| crystal | symmetry | case | theory | remark | formation energy per atom [eV per atom] | experimental value |
|---|---|---|---|---|---|---|
| 2H-VS2 | P63/mmc | sheet, 1 layer | PBE+D3(BJ) | - | -0.90 | - |
| skippenite (Bi$_{2}$Se$_{2}$Te) | - | 2D slab, 1-layer-thick film | r2SCAN+D3(BJ) | doubtful: it includes the strain energy of another functional's geometry | -0.29 | - |
| BaCaTiNbO$_{6}$ | P4mm, tetragonal | - | r2SCAN | doubtful: it includes the strain energy of another functional's geometry | -3.20 | - |
| CuAlHfTiO$_{6}$ | R3, rhombohedral | - | MACE-MPA-0 (machine-learned potential) | - | -2.79 | - |
| ordered Mg$_{0.5}$Zn$_{0.5}$Te | P3m1, trigonal | - | PET-OMAD-S+D3(BJ) (machine-learned potential) | - | -0.52 | - |
| Sc$_{3}$In$_{2}$Ga$_{3}$BAl$_{3}$N$_{12}$ | P3, trigonal | - | r2SCAN+D3(BJ)-ATM | - | -1.06 | - |
| ordered Sn$_{0.25}$Si$_{0.25}$Ge$_{0.5}$SSe | Pm, monoclinic | - | optB88-vdW | doubtful: it includes the strain energy of another functional's geometry | -0.29 | - |
| PdPTe | Cm, monoclinic | - | PBEsol | doubtful: it includes the strain energy of another functional's geometry | -0.14 | - |
| ordered GeTe$_{0.25}$Se$_{0.75}$ | R3m, rhombohedral | - | r2SCAN | doubtful: it relaxed to a cell whose proportions differ from the given one's by over 8% | -0.12 | - |
| ordered In$_{0.5}$Al$_{1.5}$O$_{3}$ | R3, rhombohedral | - | LDA | - | -3.06 | - |
| MnIrSi | Pnma, orthorhombic | - | r2SCAN+rVV10 | doubtful: it includes the strain energy of another functional's geometry | -0.67 | - |
| VMoCo2Ni2 | C2 | - | PBE+D2 | doubtful: it includes the strain energy of another functional's geometry | -0.05 | - |
| Ba$_{2}$LaNbO$_{6}$ | C2/m, monoclinic | - | WC | doubtful: it includes the strain energy of another functional's geometry | -3.19 | - |
| Lu$_{3}$AlO$_{6}$ | R$\bar{3}$, rhombohedral | - | PBEsol | - | -3.47 | - |
| HfZr$_{2}$N$_{3}$ | C2/m, monoclinic | - | PBE | - | -1.76 | - |
| GeBi2Te4 | R-3m | - | MACE-MPA-0 (machine-learned potential) | doubtful: it includes the strain energy of another functional's geometry | -0.23 | formation enthalpy -149.8 kJ/mol (powder, 298 K, EMF of concentration cells) |
| Pd3PtAs8 | R-3 | - | PBEsol | - | -0.40 | - |
| Hf$_{3}$MoW$_{2}$N$_{6}$ | P3, trigonal | - | r2SCAN | doubtful: it includes the strain energy of another functional's geometry | -1.20 | - |
| In$_{2}$GaAsP$_{2}$ | Cc, monoclinic | - | r2SCAN+D3(BJ) | - | -0.40 | - |
| TaW$_{3}$ | Cmmm, orthorhombic | - | PBEsol | - | -0.06 | - |
| CoPtGeSi | P2$_{1}$, monoclinic | - | PET-OMat-S (machine-learned potential) | - | -0.30 | - |
| 3R-copper indium oxide | - | - | PBE | - | -1.14 | - |
| HfNb$_{2}$CN$_{2}$ | Immm, orthorhombic | - | PBE | doubtful: it includes the strain energy of another functional's geometry | -1.18 | - |
| InGaS$_{3}$ | R3c, rhombohedral | - | SCAN | doubtful: it includes the strain energy of another functional's geometry | -0.63 | - |
| Sb$_{2}$SeTe$_{2}$ | R3m, rhombohedral | 2D slab, 1-layer-thick film | PET-MAD-S 1.6 (machine-learned potential) | doubtful: it includes the strain energy of another functional's geometry | -0.15 | - |
| TaGe2 | P6222 | - | rev-vdW-DF2 | doubtful: it includes the strain energy of another functional's geometry | -0.24 | - |
| platinum digermanide | Pnnm, orthorhombic | - | PBE | - | -0.33 | - |
| LaSb2 | Cmce | - | r2SCAN | - | -1.03 | formation enthalpy -276 kJ/mol (300 K, direct-reaction isoperibol calorimetry) |
| NiPdSi$_{2}$ | P2$_{1}$, monoclinic | - | PBEsol | - | -0.44 | - |
| TaNbN2 | Imm2 | - | PBE | - | -1.17 | - |
| IrNiSi$_{2}$ | Pmc2$_{1}$, orthorhombic | - | PBE | - | -0.60 | - |
| ordered Zr$_{0.5}$Hf$_{0.5}$N | P4/mmm, tetragonal | - | PBEsol | - | -1.91 | - |